Simulation summary

At the DFT-HSE06 level, MnCr22VO72 [Pm] shows a calculated band gap of 0.95 eV. According to DFT-r2SCAN, Lu6Hf3N10 [C2/m, #12] has a bulk modulus B of 187 GPa. According to DFT-r2SCAN, Cs4Sc3O6(0001) [P-31m, #162] has a WF of 2.47 eV. At the DFT-r2SCAN level, Lu15W8TcO48 [P1] (remark: the magnetic order is undecided) shows a maximum on-site magnetic moment of 1.20 Bohr magnetons, a magnetisation μ_0M of 0.03 T and a magnetic energy difference ΔE = E_other − E_FM (lowest-energy other order) of -1 meV per magnetic atom. According to DFT-r2SCAN, BaZnAlF7 [C2/c, #15] has an E_form of -3.62 eV/atom. According to DFT-r2SCAN, TaRuSi(101) [Pnma, #62] has a WF of 4.42 eV. According to DFT-HSE06, Ti2GeO6 [Fddd, #70] has a cell volume per atom of 11.1 Å3/atom. According to DFT-r2SCAN, the (010) surface of WMo3N4 [Cmc21] has a surface formation energy of 2.43 J/m^2. According to DFT-r2SCAN, Na4PtOS2 [Pbam, #55] has an E_form of -1.17 eV/atom. At the DFT-r2SCAN level, PtHfO4 [Cmmm, #65] shows a density of 10.30 g/cm³, an energy above the lowest-energy combination of other phases of 54 meV/atom and a cohesive energy E_c of 6.06 eV/atom. At the DFT-HSE06 level, In8Ga23IrO48 [P1] shows a calculated band gap of 1.87 eV. At the G0W0@r²SCAN (with r²SCAN's spin-orbit coupling added) level, MgAs2 [I4122, #98] shows a calculated G0W0+SOC direct band gap of 1.70 eV and a calculated G0W0+SOC direct–fundamental gap difference of 0.00 eV. According to DFT-r2SCAN, Cs8HfMo6O24 [C2/m, #12] has a bulk modulus B of 25 GPa. According to DFT-r2SCAN, CrB-type ScSi(111) [Cmcm, #63] has a surface formation energy of 1.29 J/m^2. At the DFT-r2SCAN level, Sn3BN3 [P63/m, #176] shows a magnetic moment of 0.00 μB per atom. According to r²SCAN+rVV10, CsLaZnTe3(041) [Cmcm, #63] has a surface formation energy of 0.37 J/m^2. At the DFT-r2SCAN level, ZrW2O6(100) [P21/c, #14] shows a surface formation energy of 1.55 J/m^2. According to r²SCAN+U, MoO3 [R3c] has a shear modulus G of 26 GPa and a Young's modulus of elasticity of 63 GPa. At the DFT-PBEsol level, NiRhAl2 [Fm-3m, #225] shows a shear modulus G of 42 GPa and a Young's modulus of elasticity of 118 GPa. According to r²SCAN+rVV10, NaSbTe2 [R-3m, #166] has a shear modulus G of 20 GPa and a Young's modulus of elasticity of 51 GPa. According to an estimate of Ce³⁺'s light (PBEsol ΔSCF and a learned potential's force constants, scaled to measurement), K2Y3BO4N2 [R-3m, #166] has a predicted energy of the 5d–4f luminescence of Ce³⁺ of 2.23 eV. At the DFT-r2SCAN level, Bi3Ta4SbO16 [P2/c, #13] shows an E_form of -2.42 eV/atom. According to DFT-HSE06, Zn13Sb2O16F4 [I-4, #82] has a magnetic moment of 0.00 μB per atom. At the DFT-r2SCAN level, Mg2ZrSn2Se8(100) [P212121, #19] shows a surface formation energy of 0.27 J/m^2.